First-principles data

PBEsol run on Hf3Ti2WN6 (space group Pm) finished: cell volume per atom = 10.5 A^3/atom
r2SCAN run on Al3BiAsSb (space group P3m1) finished: cell volume per atom = 28.0 A^3/atom
PET-OMat-S (machine-learned potential) run on Ba2Fe4P3Br3 (space group Amm2) finished: cell volume per atom = 23.8 A^3/atom
PET-OMat-S+D3(BJ) (machine-learned potential) run on ordered CuGaS1.5Se0.5 (space group P1), C2 order with 50% unlike pairs finished: cell volume per atom = 19.2 A^3/atom
PBE+D3(BJ) run on 1T-SnSSe, at 2 GPa finished: cell volume per atom = 22.8 A^3/atom
PBE run on NaBiF2Br2 (space group P4mm) finished: cell volume per atom = 20.2 A^3/atom
PBE run on In2NAs (space group R3m), -2% biaxial strain in the (0001) plane finished: cell volume per atom = 21.6 A^3/atom
PET-OMAD-S (machine-learned potential) run on rock-salt LaSb, at 0.5 GPa finished: cell volume per atom = 33.9 A^3/atom; vs measured: LaSb (Fm-3m) at ambient pressure: volume 34.17 Å³/atom (diffraction)